First-principles data

## Pd12Sn3As [P4/mmm]
r²SCAN results
states at the Fermi level per eV per atom of its element (Pd 4d): 0.17
states at the Fermi level per eV per atom of its element (Sn 5s): 0.015
states at the Fermi level per eV per atom of its element (Sn 5p): 0.14
states at the Fermi level per eV per atom of its element (As 4s): 0.040
states at the Fermi level per eV per atom of its element (As 4p): 0.66

## Ba2Ta2O7 [C2/m]
r²SCAN shifted to the HSE06 gap results
onset of direct absorption at 1 per μm: 6.24 eV
computed onset above band gap: 0.54 eV
onset of direct absorption at 10 per μm: 6.64 eV
direct absorption at 589 nm: 0.00 per μm
efficiency of an ideal solar cell 0.5 μm thick by direct absorption: 0.0 %

## Ca4UN4 [C2/m]
r²SCAN results
electrons outside the atoms per formula unit: 0.52

## La2Ir3PtGe4 [P-4m2]
r²SCAN results
width of hyperbolic range: 0.00 eV
mean interband ε2 from 800 to 2500 nm: 37

## LuAlO3 [Imma]
r²SCAN shifted to the HSE06 gap results
refractive index at 589 nm (along a): 1.96
refractive index at 589 nm (along b): 1.92
refractive index at 589 nm (along c): 1.98
lab value: LuAlO3 (Pnma): refractive index 1.94 (298 K, Ce-activated)

## Ta2Co3Ga [P63/mmc]
r²SCAN results
sizes of spin moments (with spin-orbit coupling, Ta): 0.35 μB
sizes of spin moments (with spin-orbit coupling, Co): 1.89 μB
net spin moment (with spin-orbit coupling): 6.35 μB per formula unit

## Mn2Ti3V(PO4)6 [P1]
HSE06 results
computed least direct gap: 1.65 eV

## Mg4Pd5Bi [P4/mmm]
r²SCAN results
states at the Fermi level per eV per atom of its element (Pd 4d): 0.18
states at the Fermi level per eV per atom of its element (Bi 6s): 0.073
states at the Fermi level per eV per atom of its element (Bi 6p): 0.53

## Tb2InGe2 [P4/mbm]
r²SCAN results
shear modulus: 37.3 GPa
Young's modulus: 96.0 GPa
Poisson ratio: 0.29
density: 8.42 g/cm³
hydrostatic bulk modulus: 73.7 GPa
universal anisotropy index: 0.69

## PbHfO3 (lead hafnate) [Pbam]
r²SCAN results
r2SCAN gap without the coupling: 3.24 eV
lab value: band gap 3.4 eV (perovskite, optical measurement)

## Mn2CuSb3 [P-4m2]
r²SCAN results
sizes of spin moments (with spin-orbit coupling, Mn): 3.73 μB

## GeSe (germanium monoselenide) [I4/m]
HSE06 results
computed band gap: 1.3 eV
lab value: GeSe (orthorhombic distorted rocksalt, Pnma): band gap 1.1 eV

## Al10Ge2O19 [Cmc21]
r²SCAN shifted to the HSE06 gap results
onset of direct absorption at 1 per μm: 5.47 eV
computed onset above band gap: 1.31 eV
onset of direct absorption at 10 per μm: 7.07 eV
direct absorption at 589 nm: 0.00 per μm
efficiency of an ideal solar cell 0.5 μm thick by direct absorption: 0.0 %

## LaRhAs [P63/mmc]
r²SCAN results
resistivity times mean free path along worst axis: 83.0 ×10⁻¹⁶ Ω m²

## CaRuF5 [C2/c]
r²SCAN results
field gradient Vzz (Ca): -1.98 ×10²¹ V/m²
field gradient's asymmetry (Ca): 0.13
quadrupole coupling size (Ca): 1.95 MHz
highest NQR line (Ca): 0.417 MHz
field gradient Vzz (Ru): -18.1 ×10²¹ V/m²
field gradient's asymmetry (Ru): 0.61

## HfZr2InN [P4/mmm]
r²SCAN results
field gradient Vzz (N): -2.63 ×10²¹ V/m²
field gradient's asymmetry (N): 0.00
quadrupole coupling size (N): 1.30 MHz
highest NQR line (N): 0.976 MHz